Calculated properties

With Boltzmann equation in PET-MAD, on a structure that the potential relaxed and DFT didn't, we obtain for tetragonal LiMg2AlS4 [I-42m] (temperature: 300) an average lattice thermal conductivity at room temperature from the Boltzmann transport equation with a machine-learned potential of 19.23 W m-1 K-1, a largest eigenvalue of the κl tensor at room temperature (MLIP + BTE) of 21.47 W m-1 K-1, a smallest eigenvalue of κ_lat (ML potential, phonon BTE, T = 300 K) of 18.11 W m-1 K-1, a lattice thermal conductivity anisotropy ratio κ_max/κ_min at room temperature (BTE, machine-learned potential) of 1.19, a MLIP-BTE average κ_lat at room temperature with no isotope scattering of 19.67 W m-1 K-1 and a phonon ⟨Γ/ω⟩ at room temperature (MLIP, BTE) of 0.78 %.

Calculations on Na6Li16CaP8 [Fm-3m] with r2SCAN+rVV10 yield a rigidity modulus of 31.3 GPa and an elastic modulus of 75.8 GPa.

With r²SCAN, we obtain for orthorhombic Nb3W [Immm] a rigidity modulus of 38 GPa and an elastic modulus of 108 GPa.

Calculations on Co8As [I4/mmm] with r²SCAN yield a density of 9.08 g/cm3, an energy relative to competing phases of 108 meV per atom, a cohesive energy per atom of 4.46 eV atom⁻¹ and a DOS at the Fermi level of 0.96 per eV per atom.

Calculations on trigonal Al2Ti3Si2O13 [P31m] with DD-RSH-CAM yield a theoretical minimum direct energy gap less the fundamental gap with the dielectric-dependent range-separated hybrid DD-RSH-CAM of 0.13 eV.

With r2SCAN, Reuss's bound at 300 K, we obtain for AlB2-type UB2 a bulk modulus in the Reuss approximation at room temperature from the r2SCAN meta-GGA of 188.6 GPa. When it is measured, the bulk modulus is 216 GPa.

With Boltzmann equation in r2SCAN+rVV10, we obtain for Ag3Cd3Ga11Te20 [R3] (temperature: 300) an average κL at room temperature (BTE, r2SCAN) of 0.20 W m-1 K-1, a lowest directional κL at room temperature (r2SCAN, phonon BTE) of 0.18 W m-1 K-1, a κL,max/κL,min at room temperature (r2SCAN, BTE) of 1.36, an average frequency-normalised phonon broadening at room temperature from r2SCAN including dispersion interactions of 7.2 % and a wave-like tunneling fraction of the lattice thermal conductivity at room temperature from r2SCAN with van der Waals corrections of 67 %.

Calculations on tetragonal Sc3Rh4Al [P4/mmm] (spin-orbit: if heavy) with anisotropic Eliashberg theory in r2SCAN yield a Tc (anisotropic Eliashberg, r2SCAN, any SOC correction included) of 0.0 K.

Calculations on tetragonal ZrNi2B2C [P4/nmm] with r²SCAN yield an E_f of -0.50 eV atom⁻¹.

With r²SCAN, we obtain for orthorhombic CrRu [Pmma] a rigidity modulus of 69 GPa and an elastic modulus of 185 GPa.

With PBEsol, with HSE06's band energies, we obtain for thortveitite (Sc2Si2O7) [C2/m] (carriers: holes) a mobility of holes along the most favourable axis, computed using full matrix elements of 6 cm²/Vs, a μ(m*_DOS/m0)^(3/2) for holes of 39 cm²/Vs, a hole transport lifetime τtr of 6 fs, an absolute value of the Seebeck coefficient S at p = 10¹⁸ cm⁻³ (p-type, same model) of 650 uV/K, a percentage of hole resistivity due to acoustic phonon scattering (rounded to the nearest 5%) of 5 % and a hole DOS effective mass from the HSE06 band structure of 5.61 mₑ.

With r²SCAN, we obtain for orthorhombic CsAlO2 [Cmce] a cell volume per atom of 18.6 Å^3/atom. As measured, CsAlO2 (Fd-3m) has a volume of 16.60 Å³/atom (diffraction).